Computed values

crystal	space group	system	theory	remark	result	lab value
Sc<sub>3</sub>AlN<sub>4</sub>	Cmmm, #65	-1% uniaxial strain along [001]	CHGNet 0.3.0 (machine-learned potential)	-	strain-induced change in total energy 0.832 meV atom⁻¹; σ<sub>uniaxial</sub> (tensile > 0) -2.299 GPa	-
HgSWO<sub>6</sub>	P-42<sub>1</sub>m, #113	-	rev-vdW-DF2	-	hole effective mass m<sub>h</sub>* harmonically averaged over directions 3.173 m0	-
ZrSnSe<sub>4</sub>	Cmmm, #65	-	DFT (r2SCAN)	-	mean atomic volume 27 A^3/atom	-
C2Si	P3m1	-3.6% biaxial strain in the (0001) plane	DFT (PBE)	-	strain-induced change in total energy 47.61 meV atom⁻¹; mean in-plane stress σ<sub>∥</sub> (positive = tensile) -25.07 GPa	-
TlTaS<sub>3</sub>	Pnma, #62	-	DFT (r2SCAN)	-	mean atomic volume 24 A^3/atom	volume = 22.97 Å³/atom (diffraction)
Pb<sub>2</sub>Zn<sub>2</sub>Se<sub>3</sub>Te	Pm, #6	-	PBE+U	-	calculated minimum direct band gap 1.105 eV	-
TiPtSSe<sub>3</sub>	P3m1, #156	-	PBE+D3(BJ)	-	Hill-averaged shear modulus G<sub>H</sub> 30.81 GPa; VRH Young's modulus 76.68 GPa; single-crystal elastic constant C11 134.8 GPa; single-crystal elastic constant C12 41.25 GPa; single-crystal elastic constant C13 24.78 GPa; single-crystal elastic constant C33 52.39 GPa	-
NaOH	Pbcm, #57	-	DFT (PBEsol)	-	ΔE relative to Cmcm -2.66 meV atom⁻¹	-
Cu<sub>2</sub>ClBr	P3m1, #156	+0.8% biaxial strain in the (0001) plane	GFN1-xTB (tight binding)	-	mean atomic volume 23 A^3/atom	-
Mn<sub>2</sub>PCl	P4mm, #99	-	DFT-LDA	doubtful	mean density of states in a window of roughly ±0.4 eV centred on E<sub>F</sub> 0.863 states/eV per atom	-
Cd<sub>2</sub>SeTe	P3m1, #156	+3% biaxial strain in the (0001) plane, other dimensions held	DFT (PBE)	-	strain-induced change in total energy 14.86 meV atom⁻¹; mean in-plane stress σ<sub>∥</sub> (positive = tensile) 2.379 GPa	-
YInSc<sub>5</sub>N<sub>7</sub>	Cm, #8	+1% biaxial strain in the (001) plane	DFT (PBEsol)	-	mean atomic volume 12 A^3/atom	-
RbAlPBr	Cc, #9	-	DFT (r2SCAN)	doubtful	conduction-band effective mass 0.32 m0	-
SrCaTi2O6	P4mm	+1.2% biaxial strain in the (001) plane	DFT (PBEsol)	-	mean atomic volume 12 A^3/atom	-
AlB2-type HfB2	P6/mmm	-1.5% uniaxial strain along [0001]	DFT (PBE)	-	mean density of states in a window of roughly ±0.2 eV centred on E<sub>F</sub> 0.095 states/eV per atom; strain-induced change in total energy 2.997 meV atom⁻¹; σ<sub>uniaxial</sub> (tensile > 0) -6.170 GPa	-
Ta<sub>3</sub>Nb<sub>3</sub>Ga<sub>2</sub>	Pmm2, #25	-	WC	-	mean density of states in a window of roughly ±0.2 eV centred on E<sub>F</sub> 1.333 states/eV per atom	-